Calculated properties

formula; space group; system; method; remark; result; experiment
BaScTi2O6; No. 123; on the lattice of BaLaTi2O6; TASK; -; density of electronic states g(E) within roughly 0.2 eV on either side of the Fermi level 0.470 states/eV per atom; -
CoCuAl; I4mm; -0.75% uniaxial strain along [100]; r2SCAN; -; "density of electronic states g(E) within roughly 0.2 eV on either side of the Fermi level 0.436 states/eV per atom; avg. Fermi velocity vF 4.336 10⁵ m/s"; -
Hf4Ru3Co; No. 47; -; optPBE-vdW; -; "density of electronic states g(E) within roughly 0.2 eV on either side of the Fermi level 0.529 states/eV per atom; near-EF spin polarization 24.93 %; highest spin magnetic moment among all atomic sites 0.625 Bohr magnetons"; -
Sc2Sb; No. 129; -; PBEsol; -; density of electronic states g(E) within roughly 0.2 eV on either side of the Fermi level 0.876 states/eV per atom; -
Pt4Pd4Ga; No. 139; -; WC; -; density of electronic states g(E) within roughly 0.2 eV on either side of the Fermi level 1.027 states/eV per atom; -
YTiNbIr2; I-4m2; -; HSE06; -; "density of electronic states g(E) within roughly 0.2 eV on either side of the Fermi level 0.505 states/eV per atom; Hill-averaged shear modulus GH 53.98 GPa; E_VRH 146.7 GPa; C11 252.8 GPa; C12 124.7 GPa; C13 136.5 GPa"; -
titanium triselenide (TiSe3); No. 63; at 1 GPa; BEEF-vdW; -; density of electronic states g(E) within roughly 0.2 eV on either side of the Fermi level 0.142 states/eV per atom; -
NbW2Se2Te4; No. 156; -; r2SCAN+rVV10; -; density of electronic states g(E) within roughly 0.2 eV on either side of the Fermi level 0.448 states/eV per atom; -
YAu4Hg2; I4/mmm; -; r2SCAN; -; density of electronic states g(E) within roughly 0.2 eV on either side of the Fermi level 0.383 states/eV per atom; -
HfTaSe3Te; No. 156; -; LDA; -; density of electronic states g(E) within roughly 0.2 eV on either side of the Fermi level 0.447 states/eV per atom; -
PdAu4Ag3; I4/mmm; +2.4% biaxial strain in the (001) plane, other dimensions held; r2SCAN+D3(BJ)+SOC; -; "density of electronic states g(E) within roughly 0.2 eV on either side of the Fermi level 0.302 states/eV per atom; strain-induced change in total energy 17.32 meV/atom; average in-plane stress (tensile positive) 6.465 GPa"; -
MgTaBi; No. 129; -; SG4; -; density of electronic states g(E) within roughly 0.2 eV on either side of the Fermi level 0.779 states/eV per atom; -
Ti2S3Se; No. 156; -; LDA; -; density of electronic states g(E) within roughly 0.2 eV on either side of the Fermi level 0.569 states/eV per atom; -
Hf4Nb4Mo; No. 139; +2.4% uniaxial strain along [100]; r2SCAN; -; "density of electronic states g(E) within roughly 0.2 eV on either side of the Fermi level 1.391 states/eV per atom; strain-induced change in total energy 4.666 meV/atom; uniaxial stress (tension positive) 3.473 GPa"; -
Rh5Cu2; No. 71; -2.4% uniaxial strain along [001]; r2SCAN+D3(BJ)-ATM; doubtful: the average over energy may be far from the value at the Fermi level itself, and can even change the other way; density of electronic states g(E) within roughly 0.2 eV on either side of the Fermi level 1.253 states/eV per atom; -
Sc3AuIn2; No. 123; -; LDA; -; density of electronic states g(E) within roughly 0.2 eV on either side of the Fermi level 0.972 states/eV per atom; -
TaMo8; No. 139; +1% biaxial strain in the (100) plane; r2SCAN; -; "density of electronic states g(E) within roughly 0.2 eV on either side of the Fermi level 0.522 states/eV per atom; strain-induced change in total energy 4.731 meV/atom; average in-plane stress (tensile positive) 5.037 GPa"; -
TlKIn2O2; No. 8; at 4 GPa; MGGAC; -; density of electronic states g(E) within roughly 0.2 eV on either side of the Fermi level 0.097 states/eV per atom; -
VRu2Zn; Fm-3m; -; PBEsol; -; "density of electronic states g(E) within roughly 0.2 eV on either side of the Fermi level 0.921 states/eV per atom; avg. Fermi velocity vF 3.212 10⁵ m/s; Hill-averaged shear modulus GH 88.64 GPa; E_VRH 238.2 GPa; C11 325.1 GPa; C12 218.3 GPa"; -
VPtAl; No. 194; -; LAK; -; "density of electronic states g(E) within roughly 0.2 eV on either side of the Fermi level 0.764 states/eV per atom; near-EF spin polarization 50.49 %; highest spin magnetic moment among all atomic sites 2.027 Bohr magnetons"; -
Mn2Rh3Sb; No. 164; -; PBEsol; -; "density of electronic states g(E) within roughly 0.2 eV on either side of the Fermi level 0.601 states/eV per atom; near-EF spin polarization -6.95 %; highest spin magnetic moment among all atomic sites 3.750 Bohr magnetons"; -
LaFe2Ga; No. 194; -; PBEsol; -; "density of electronic states g(E) within roughly 0.2 eV on either side of the Fermi level 1.061 states/eV per atom; highest spin magnetic moment among all atomic sites 1.361 Bohr magnetons; orbital magnetic moment of the most magnetic element 0.032 Bohr magnetons"; -
Ca2AuZn2; No. 71; -; HSE06; -; density of electronic states g(E) within roughly 0.2 eV on either side of the Fermi level 0.469 states/eV per atom; -
V3Mo2Cr4; P-3m1; +3% shear strain between [1-100] and [11-20]; PBEsol; -; "density of electronic states g(E) within roughly 0.2 eV on either side of the Fermi level 0.567 states/eV per atom; strain-induced change in total energy 3.251 meV/atom; shear stress τ 2.814 GPa"; -
NiWSb2; P63/mmc; -; mBEEF; -; density of electronic states g(E) within roughly 0.2 eV on either side of the Fermi level 0.395 states/eV per atom; -
TaNbS4; No. 187; -; LDA; -; density of electronic states g(E) within roughly 0.2 eV on either side of the Fermi level 0.857 states/eV per atom; -
fct iron platinum; -; -; HSE03; -; "density of electronic states g(E) within roughly 0.2 eV on either side of the Fermi level 0.398 states/eV per atom; near-EF spin polarization -46.24 %; highest spin magnetic moment among all atomic sites 3.365 Bohr magnetons"; ordered moment 2.8 μB (for Fe, by neutron diffraction, on a bulk sample)
Hf3Ga2; P4/mbm; +3% biaxial strain in the (001) plane, other dimensions held; HSE06; -; "density of electronic states g(E) within roughly 0.2 eV on either side of the Fermi level 0.815 states/eV per atom; strain-induced change in total energy 28.61 meV/atom; average in-plane stress (tensile positive) 7.196 GPa"; -
RhPd3; No. 65; -; r2SCAN; -; "density of electronic states g(E) within roughly 0.2 eV on either side of the Fermi level 1.759 states/eV per atom; avg. Fermi velocity vF 2.749 10⁵ m/s; Hill-averaged shear modulus GH 69.64 GPa; E_VRH 188.0 GPa; Poisson's ratio (Voigt–Reuss–Hill average) 0.350; speed of sound (longitudinal, polycrystalline) 5.008 km s⁻¹"; -
Al2TeS; No. 123; -; AM05; -; "density of electronic states g(E) within roughly 0.2 eV on either side of the Fermi level 0.346 states/eV per atom; avg. Fermi velocity vF 8.563 10⁵ m/s"; -
Hf3FeNi2; No. 123; -; MS0; -; density of electronic states g(E) within roughly 0.2 eV on either side of the Fermi level 0.581 states/eV per atom; -
RuCo2CuAl4; No. 139; +0.75% biaxial strain in the (001) plane; PBEsol; -; "density of electronic states g(E) within roughly 0.2 eV on either side of the Fermi level 0.425 states/eV per atom; strain-induced change in total energy 0.931 meV/atom; average in-plane stress (tensile positive) 1.574 GPa"; -